DFT results

Crystal & Symmetry & System & Functional & Remark & Maximum local spin moment [μ_B] & observed \\
\hline
CrPSe$_{4}$ & #12 & freestanding sheet, 1 layer thick & rev-vdW-DF2 & - & 2.814 & - \\
pyrochroite H$_{2}$MnO$_{2}$ & - & - & rev-vdW-DF2 & not the ground state & 4.501 & ordered moment = 4.95 μB (powder, for Mn, low-temperature magnetic structure determination) \\